Task: estimate the r²SCAN result for Sn23Rh36Os [R3] (non-spin-polarized).
Answer: cell volume per atom 18 Å3/atom

Task: estimate the r2SCAN+rVV10 result for CdBaGeTe4 [Ama2].
Answer: cell volume per atom 36 Å3/atom

Task: estimate the r²SCAN result for chalcopyrite lithium indium telluride [I-42d].
Answer: cell volume per atom 33 Å3/atom

Q: What does r2SCAN+U give for Mo2Y5LiO12 [Cm]?
A: The cell volume per atom is 13 Å3/atom.

Task: estimate the r2SCAN+rVV10 result for V3WO20As4 [P2].
Answer: cell volume per atom 11 Å3/atom

Task: estimate the r²SCAN result for niobium diphosphide [C2/m].
Answer: cell volume per atom 16 Å3/atom

Task: estimate the r2SCAN+U result for Mo2MgLa4O12 [P-1].
Answer: cell volume per atom 14 Å3/atom

Q: What does r²SCAN give for ReSi17N24 [Pm]?
A: The cell volume per atom is 11 Å3/atom.

Task: estimate the r²SCAN result for Rb2ZrTe3O12 [R-3m].
Answer: cell volume per atom 15 Å3/atom

Q: What does r²SCAN give for VInO2 [C2/m]?
A: The cell volume per atom is 13 Å3/atom.

Task: estimate the r2SCAN+rVV10 result for SnXe7I8F56 [C2/m].
Answer: cell volume per atom 16 Å3/atom

Task: estimate the r2SCAN+U result for BaNi3V2O8(OH)2 [R-3m].
Answer: cell volume per atom 12 Å3/atom
Measurements on BaNi3V2O8(OH)2 (C2/m) find a volume of 11.60 Å³/atom (293 K, diffraction).

Task: estimate the r2SCAN+rVV10 result for TaSc5C4 [Cm].
Answer: cell volume per atom 15 Å3/atom

Q: What does r²SCAN give for Ir2LaGe2 [P4/nmm]?
A: The cell volume per atom is 19 Å3/atom.

Task: estimate the HSE06+D3 result for Ga(CH2N2)(CH4N2)(CH5PO3N2)2(PO3)(OH)2·H2O [P1].
Answer: cell volume per atom 9 Å3/atom

Q: What does r²SCAN give for TlCu7P16 [P1]?
A: The cell volume per atom is 18 Å3/atom.

Q: What does r2SCAN+rVV10 give for cobalt diphosphide [P21/c]?
A: The cell volume per atom is 13 Å3/atom.

Q: What does r²SCAN give for In2TeSe4 [I4/m]?
A: The cell volume per atom is 30 Å3/atom.

Q: What does r2SCAN+rVV10 give for InPbTe2 [R-3m]?
A: The cell volume per atom is 32 Å3/atom.

Task: estimate the r2SCAN+rVV10 result for SnS3 [P21/m].
Answer: cell volume per atom 24 Å3/atom

Q: What does r²SCAN give for OsScGe [P-62m]?
A: The cell volume per atom is 16 Å3/atom.

Q: What does r²SCAN give for Ta44TiB90 [C2/m]?
A: The cell volume per atom is 9 Å3/atom.

Q: What does r²SCAN give for CaTa2O6 [Pm-3]?
A: The cell volume per atom is 13 Å3/atom.
Experiment gives CaTa2O6 (Pnma) a volume of 12.41 Å³/atom (diffraction).

Task: estimate the r2SCAN+rVV10 result for SnAg2Se3 [Cc].
Answer: cell volume per atom 27 Å3/atom

Q: What does r2SCAN+rVV10 give for Th4NiS3 [I4/mmm]?
A: The cell volume per atom is 24 Å3/atom.

Q: What does HSE give for niobium pentoxide [C2/m]?
A: The cell volume per atom is 18 Å3/atom.
In the lab, Nb2O5 (C2/c) shows a volume of 11.91 Å³/atom (diffraction).

Q: What does r2SCAN+rVV10 give for Ba3Ag4Bi4 [Immm]?
A: The cell volume per atom is 30 Å3/atom.

Q: What does r2SCAN+rVV10 give for Cu4ZrTe4 [I-42m]?
A: The cell volume per atom is 24 Å3/atom.

Q: What does r²SCAN give for CoPrC2 [Cc]?
A: The cell volume per atom is 13 Å3/atom.

Q: What does r²SCAN give for Hf16Sc7PdN16 [Fmmm] (non-spin-polarized)?
A: The cell volume per atom is 14 Å3/atom.

Task: estimate the r²SCAN result for Zr4BN3 [R-3m].
Answer: cell volume per atom 13 Å3/atom

Task: estimate the r²SCAN result for cubic garnet Nd3Li3Te2O12.
Answer: cell volume per atom 12 Å3/atom